{"formula": "Cs2TlMnCl6", "sg": "Fm-3m", "xc": "PBEsol", "remark": "doubtful", "maximum site-projected spin moment [μ_B]": 3.686}
{"formula": "Co2SeO4F2", "sg": "C2/c", "xc": "PBE+U", "maximum site-projected spin moment [μ_B]": 2.730}
{"formula": "Eu3Ga4Si6", "sg": "P-3m1", "xc": "PBE+U", "maximum site-projected spin moment [μ_B]": 6.710}
{"formula": "LaMnGe2O7", "sg": "Cmme", "xc": "r2SCAN", "maximum site-projected spin moment [μ_B]": 3.740}
{"formula": "Pb2FeTaO6", "sg": "Fm-3m", "case": "+3% uniaxial strain along [111]", "measured": "unstrained Pb2FeTaO6 (alloy, R3m): ordered moment 3.08 μB (for Fe, 10 K, neutron powder diffraction)", "xc": "vdW-DF-C09", "remark": "not the ground state", "maximum site-projected spin moment [μ_B]": 3.972}
{"formula": "GdAg6Ge4", "sg": "Amm2", "xc": "PBE+U", "maximum site-projected spin moment [μ_B]": 6.940}
{"formula": "Li2Ni3VO8", "sg": "P2/c", "xc": "r2SCAN", "maximum site-projected spin moment [μ_B]": 0.880}
{"formula": "rutile NiF2", "measured": "ordered moment 1.99 μB (rutile, powder, for Ni, neutron diffraction)", "xc": "PW91", "maximum site-projected spin moment [μ_B]": 1.628}
{"formula": "Ca2LaFeO6", "sg": "R-3", "xc": "PBE", "maximum site-projected spin moment [μ_B]": 2.332}
{"formula": "VS2", "sg": "Pa-3", "case": "+2% biaxial strain in the (001) plane", "xc": "revPBE", "maximum site-projected spin moment [μ_B]": 1.619}
{"formula": "SrMnV2O8", "sg": "P21/m", "xc": "r2SCAN", "maximum site-projected spin moment [μ_B]": 2.770}
{"formula": "ErNbO4", "sg": "I-4m2", "xc": "PBEsol+U", "maximum site-projected spin moment [μ_B]": 2.957}
{"formula": "Ti3VO6", "sg": "R3", "xc": "PBEsol", "maximum site-projected spin moment [μ_B]": 1.577}
{"formula": "Ge2FeVO6", "sg": "C2/c", "xc": "r2SCAN", "maximum site-projected spin moment [μ_B]": 3.600}
{"formula": "La2FeScO6", "sg": "P4/mmm", "xc": "r2SCAN", "remark": "doubtful", "maximum site-projected spin moment [μ_B]": 3.280}
{"formula": "NaV6Cu2O12", "sg": "P-3", "xc": "r2SCAN", "maximum site-projected spin moment [μ_B]": 1.640}
{"formula": "WV3O8", "sg": "Cmmm", "xc": "optB88-vdW+U", "maximum site-projected spin moment [μ_B]": 1.747}
{"formula": "cubic SrVO3", "sg": "Pm-3m", "case": "spins alternating (111) planes", "xc": "PBE", "remark": "doubtful", "maximum site-projected spin moment [μ_B]": 0.000, "energy relative to the ferromagnetically initialized configuration [meV per V atom]": -10.80}
{"formula": "HgMnTe2", "sg": "P-4m2", "xc": "PBE", "remark": "not the ground state", "maximum site-projected spin moment [μ_B]": 4.243}
{"formula": "Mg4Mn12CdGa12", "sg": "I-43m", "xc": "PBE", "maximum site-projected spin moment [μ_B]": 3.110}
{"formula": "CrAu4Ag", "sg": "Cmc21", "xc": "PBE", "maximum site-projected spin moment [μ_B]": 3.710}
{"formula": "Ca2TiVO6", "sg": "P4/mmm", "case": "at 6 GPa", "xc": "PBE", "remark": "doubtful", "maximum site-projected spin moment [μ_B]": 0.347}
{"formula": "LuCo9Si4", "sg": "I4/mcm", "xc": "PBE", "maximum site-projected spin moment [μ_B]": 0.940}
{"formula": "GeCrTe3", "case": "ultrathin sheet", "xc": "rSCAN", "maximum site-projected spin moment [μ_B]": 3.233}
{"formula": "CdMnSe2", "sg": "R3m", "xc": "PBE0", "remark": "not the ground state", "maximum site-projected spin moment [μ_B]": 4.529}
{"formula": "KCrSn3O8", "sg": "Cm", "xc": "PBE+U", "maximum site-projected spin moment [μ_B]": 2.960}
{"formula": "Ruddlesden–Popper Sr2FeO3F", "case": "spins ferromagnetic", "xc": "WC", "maximum site-projected spin moment [μ_B]": 3.326}
{"formula": "NaAg3Fe4F12", "sg": "Pm", "xc": "PBE+U", "maximum site-projected spin moment [μ_B]": 3.770}
{"formula": "W2CoZn2O8", "sg": "C2/c", "xc": "PBE+U", "maximum site-projected spin moment [μ_B]": 2.730}
{"formula": "thortveitite-type Mn2P2O7", "case": "+1% biaxial strain in the (100) plane, other dimensions held", "xc": "PBE", "maximum site-projected spin moment [μ_B]": 4.517}
{"formula": "MgMnO2", "sg": "P3m1", "xc": "LDA", "maximum site-projected spin moment [μ_B]": 4.707}
{"formula": "Mn2AlF9", "sg": "C2/c", "xc": "r2SCAN", "maximum site-projected spin moment [μ_B]": 3.810}